Compound	Space group	Case	Theory	Remark	top zone-centre optical mode [cm^-1]	measured
Ta2CrMn2Re	C2/m	-	PET-OMat-S (machine-learned potential)	without LO-TO splitting	335	-
ordered Ga₀.₂₅Al₀.₇₅N	R3m, no. 160	with the lattice vectors of InAl₃N₄	DFT-PBEsol	without LO-TO splitting	735	-
BiInSb₂Se₆	R3m, no. 160	-	rVV10	without LO-TO splitting	189	-
KAgF2	P63/mmc	-	DFT-PBEsol	without LO-TO splitting	339	-
PbBi₂S₄	R3̄m, no. 166	-	rVV10	without LO-TO splitting	243	-
VS₂	P6₃/mmc, no. 194	with the lattice vectors of NbS₂	rVV10	without LO-TO splitting	354	unstrained VS2 (P-3m1): highest zone-centre phonon = 390 cm⁻¹ (powder, 5 K, far-infrared absorption in a CsI pellet)
MoSi	P4/nmm, no. 129	-	DFT-PBEsol	without LO-TO splitting	380	-
BaSrAlGe	Amm2, no. 38	-	HSE12s	without LO-TO splitting	261	-
In₃P₂As	Pmn2₁, no. 31	-	PET-OMAD-S (machine-learned potential)	without LO-TO splitting	330	-
EuBi₂O₄I	P4/mmm, no. 123	-	MACE-MPA-0 (machine-learned potential)	without LO-TO splitting	469	-
hcp Ru	P63/mmc	-	MACE-MPA-0 (machine-learned potential)	without LO-TO splitting	201	-
RhAl₃	Pm3̄n, no. 223	-	DFT (LDA)	without LO-TO splitting	581	-
HgGaAlS3Se	P1	-	DFT-r2SCAN	without LO-TO splitting	441	-
LuAl	Pm3̄m, no. 221	uniaxial [001] strain of +1.6%, laterally clamped	DFT-HSE06	without LO-TO splitting	227	-
L1₂-ordered Pt₃Ag	-	-	DFT-HSE06	without LO-TO splitting	202	-
ScAg₂Si₂	I4/mmm, no. 139	-	DFT-HSE06	without LO-TO splitting	535	-